Q: What does DFT (PBEsol) give for CrAs2 (Pnnm) (remark: not the ground state)?
A: The calculated band gap is 0.0 eV.

Q: What does HSE06 hybrid DFT give for Nb2W3Al (R-3m) (on the lattice of Nb2V3Al)?
A: The calculated band gap is 0.0 eV.

Q: What does WC give for trigonal ordered Sc<sub>0.5</sub>In<sub>0.5</sub>N (P3m1) (uniaxial [1-100] strain of -1.5%)?
A: The calculated band gap is 1.3 eV.

Task: estimate the r²SCANh result for trigonal YKSe<sub>2</sub> (P-3m1).
Answer: calculated band gap 3.0 eV

Q: What does HISS give for rhombohedral S (R-3) (at 1 GPa)?
A: The calculated band gap is 3.7 eV.
Measurements on S (orthorhombic, Fddd) at ambient pressure find a band gap of 2.6 eV.

Task: estimate the HSE06 hybrid DFT result for trigonal BaSnSeO<sub>6</sub> (P312).
Answer: calculated band gap 4.2 eV

Q: What does rSCAN give for tetragonal K<sub>2</sub>TeBr<sub>4</sub>I<sub>2</sub> (I4/m) (+3% (001) biaxial strain, out-of-plane dimension fixed)?
A: The calculated band gap is 2.1 eV.

Q: What does DD-r²SCANH give for cubic Mg<sub>4</sub>HfSnO<sub>8</sub> (F-43m)?
A: The calculated band gap is 5.9 eV.

Q: What does HSE06 hybrid DFT give for monoclinic LiO (C2/m)?
A: The calculated band gap is 4.9 eV.
Experiment gives LiO (P63/mmc) an optical gap of 3.0 eV (powder, 295 K, UV/Vis diffuse reflectance).

Q: What does HSE06 hybrid DFT give for tetragonal HfNbCN (P4/mmm)?
A: The calculated band gap is 0.0 eV.

Task: estimate the r²SCANh+SOC result for tetragonal ordered Mg<sub>0.25</sub>Hg<sub>0.75</sub>Se (I-42m).
Answer: calculated band gap 0.7 eV

Q: What does MS-PBEl give for tetragonal Mg<sub>2</sub>CdZn<sub>2</sub>S<sub>5</sub> (I-4m2)?
A: The calculated band gap is 2.7 eV.

Q: What does DD-r²SCANH give for monoclinic HgSb<sub>2</sub>Te<sub>2</sub>Cl<sub>2</sub> (C2/m)?
A: The calculated band gap is 1.2 eV.

Task: estimate the HSE06@PBE result for rock-salt SrO (under 8 GPa).
Answer: calculated band gap 5.0 eV
When SrO (NaCl type, Fm-3m) at ambient pressure is measured, the band gap is 6.0 eV (approximate).

Task: estimate the HSE06 hybrid DFT result for tetragonal CaAgGa<sub>2</sub>Ge (I4mm).
Answer: calculated band gap 0.0 eV

Q: What does HSE06 hybrid DFT give for ZrGeO4 (I41/amd) (+1% biaxial strain in the (001) plane)?
A: The calculated band gap is 6.3 eV.